Within r2SCAN+rVV10, GdSI (Pmmn) is found to have a largest atomic moment of 6.97 μB, a magnetisation of 0.00 T and a lead of parallel spins over the best other order of -3 meV per magnetic atom. Within r2SCAN, calcium iron aluminum oxide (Ca4Fe2Al2O11) (I4/m, tetragonal) is found to have a density of 4.05 g/cm³, an energy above competing phases of 48 meV/atom and a cohesive energy of 5.67 eV/atom. cesium cobalt chromium sulfide (Cs2CoCrS4) (C2, monoclinic) was studied in r2SCAN+rVV10, where its magnetic moment equals 0.00 μB per atom. Within r2SCAN, BaGa2 (Imma) is found to have a shear modulus of 29 GPa and a Young's modulus of 70 GPa. Eu2BO3Cl (P-3m1, trigonal) was studied in PBE, where its volume equals 17.2 Å³ per atom. Within r2SCAN, the Fe-Co-Ga compound Fe5CoGa2 (P4/mmm, tetragonal) is found to have a formation energy of -0.13 eV per atom. Within r2SCAN, TlPF6Ar2 (P4/mbm, tetragonal) is found to have a density of 3.38 g/cm³, an energy above competing phases of 29 meV/atom and a cohesive energy of 3.22 eV/atom. Within r2SCAN+rVV10, Na5AgSb2 (R-3m) is found to have a magnetic moment of 0.00 μB per atom. palmierite-type Mo2PbRb2O8 was studied in r2SCAN, where its magnetic moment equals 0.00 μB per atom. Within HSE06, ZnLiHB2O5 (P1, triclinic) is found to have a volume of 10.0 Å³ per atom. Within r2SCAN+rVV10, tetragonal CsAuBr3 perovskite (I4/mmm) is found to have a bulk modulus of 19 GPa. In experiments on SmFeO3 (Pnma), the optical gap is 2.06 eV. Within r2SCAN+U, orthoferrite SmFeO3 (Pnma) (remark: 4f levels left out) is found to have a computed band gap of 2.68 eV. Measurements on CsBiF6 (R-3) find a volume of 18.78 Å³/atom (diffraction). Within PBE, cesium hexafluorobismuthate (R-3, rhombohedral) is found to have a volume of 21.4 Å³ per atom. Al3B2P5O20 (P1, triclinic) was studied in r2SCAN, where its formation energy equals -2.69 eV per atom. Within r2SCAN, CuPdO2 (I4122) is found to have a formation energy of -0.71 eV per atom. Within PBE, lanthanum manganese arsenide (LaMn2As2) (I4/mmm, tetragonal) is found to have a magnetic moment of 0.00 μB per atom. Within r2SCAN+U, double perovskite TiMnLa2O6 is found to have a density of 6.19 g/cm³ and an energy above competing phases of -24 meV/atom. Within r2SCAN, U3As2P (P-3m1, trigonal) is found to have a density of 10.06 g/cm³, an energy above competing phases of 5 meV/atom, a cohesive energy of 5.50 eV/atom and a states at Fermi level of 0.43 per eV per atom. the Eu-Pd-Cd compound EuPd2Cd2 (I4/mmm, tetragonal) was studied in r2SCAN, where its shear modulus equals 17 GPa and its Young's modulus equals 47 GPa. Within r2SCAN+rVV10, sodium lanthanum bismuth telluride (Na2LaBiTe4) (C2/m, monoclinic) is found to have a formation energy of -1.14 eV per atom. lanthanum manganese tin oxide (LaMnSnO) (P4/nmm, tetragonal) was studied in r2SCAN, where its formation energy equals -1.73 eV per atom. BaLuCuFeO5 (P4mm) was studied in r2SCAN linear response, mean field, where its mean-field Néel temperature by linear response equals 815 K. cesium tetraiodogallate (I-4, tetragonal) was studied in G0W0 with spin-orbit coupling, where its computed band gap equals 4.43 eV. ytterbium nickel silicide (YbNi3Si2) (P6/mmm, hexagonal) was studied in PBE, where its magnetic moment equals 0.00 μB per atom.